Measurements on LiSr2CoN2 (P42/mnm) find a = 5.424, c = 7.307 Å (single crystal, 293 K, single-crystal X-ray diffraction). At the DFT-PBE level, LiSr₂CoN₂ [No. 136] (spins ferromagnetic) shows a cell parameter a of 5.399 Å, a c lattice constant of 7.375 Å, a ρ_calc of 4.158 g cm⁻³ and an average nearest-neighbor distance of 2.121 Å.

At the DFT (LDA) level, Pb2LaNbO6 [Fm-3m] shows a mh* (harmonic average over directions) of 0.545 m_0.

At the DFT-PBEsol level, Fe₃NiP [No. 221] shows an enthalpy of formation of 0.5 eV per atom.

At the PW91 level, rock-salt ZrN [Fm-3m] shows an electronic density of states near the Fermi level (within about 0.2 eV) of 0.328 states/eV per atom and a mean Fermi velocity ⟨vF⟩ of 10.30 10⁵ m/s.

According to DFT-PBE, SnGeSi₄ [No. 156] (+1.5% uniaxial strain along [1-100], other dimensions held) has a lowest zone-center optical phonon frequency (negative if imaginary) of 59.32 cm-1.

According to PET-OMat-S (machine-learned potential), Sn₃Si₇ [No. 160] (-0.8% biaxial strain in the (0001) plane) (remark: without LO-TO splitting) has a highest-frequency Γ mode without LO–TO splitting of 467 cm-1.

At the DFT-PBEsol level, GaAlSb2 [R3m] shows a lowest zone-center optical phonon frequency (negative if imaginary) of 44.50 cm-1.

Experimentally, unstrained MgB2 (AlB2 type, P6/mmm) has a density of 2.55 g/cm³ (theoretical density). Experimentally, unstrained MgB2 (hexagonal, P6/mmm) has a = 3.086, c = 3.521 Å. According to DFT-PBE, AlB2-type MgB₂ [No. 191] (+1.5% uniaxial strain along [1-100]) has a cell parameter a of 3.109 Å, a c lattice constant of 3.510 Å, a ρ_calc of 2.619 g cm⁻³, an average nearest-neighbor distance of 2.023 Å, a smallest first-neighbour distance of magnesium of 2.497 Å and a longest Mg bond length in the first coordination shell of 2.521 Å.

At the MACE-MPA-0 (machine-learned potential) level, Al₅ZnO₈ [No. 216] shows a Hill shear modulus of 99.61 GPa, a Young's modulus (Voigt–Reuss–Hill average) of 257.3 GPa, an elastic constant C11 of 287.8 GPa, an elastic constant C12 of 164.9 GPa, an elastic constant C44 of 137.8 GPa and a Poisson's ratio νH in the Hill approximation of 0.292.

According to DFT-PBEsol, CeAuSb₂ [No. 129] has an enthalpy of formation of -0.7 eV per atom.

According to TPSS, PbSi₃C₂Ge₂ [No. 156] has an electronic density of states near the Fermi level (within about 0.2 eV) of 0.160 states/eV per atom.

According to DFT (LDA), GaAl [No. 12] (+1% biaxial strain in the (001) plane) has a mean Fermi velocity ⟨vF⟩ of 12.90 10⁵ m/s.